Computed values

MACE-MPA-0 (machine-learned potential) predicts that ordered Mo0.25W0.75Rh2 (#2) has a V/N of 15 Å^3/atom.
In experiments on LiCrS2 (P-3m1) at ambient pressure, the volume is 15.57 Å³/atom (diffraction). PET-OMat-S (machine-learned potential) predicts that LiCrS2 (#12) (at 1.5 GPa) has a V/N of 15 Å^3/atom.
r2SCAN gives Ba3Hf2O7 (#139) a V/N of 16 Å^3/atom.
rev-vdW-DF2 predicts that ZrTaSn2S8 (#10) has a V/N of 22 Å^3/atom.
vdW-DF2 predicts that Al4N3P (#38) has a V/N of 13 Å^3/atom.
SevenNet-l3i5 (machine-learned potential) gives Cd5Al2 (#139) (at 2.5 GPa) a V/N of 21 Å^3/atom.
r2SCAN gives Tl4MnSnF12 (#166) ((0001) biaxial strain, ε = -1%) a V/N of 17 Å^3/atom.
PBEsol predicts that ScHfAu4 (#12) has a V/N of 18 Å^3/atom.
PBEsol predicts that Sc4PdAg3 (#123) has a V/N of 19 Å^3/atom.
MACE-MPA-0 (machine-learned potential) gives Ta11Cr (Cmmm) (at 8 GPa) a V/N of 17 Å^3/atom.
PET-OMat-S (machine-learned potential) predicts that Nb5Mn4Ni (#123) has a V/N of 15 Å^3/atom.
Experimentally, SiO2 (P41212) has a volume of 14.27 Å³/atom (diffraction). CHGNet 0.3.0 (machine-learned potential) gives α-cristobalite SiO2 (#92) a V/N of 16 Å^3/atom.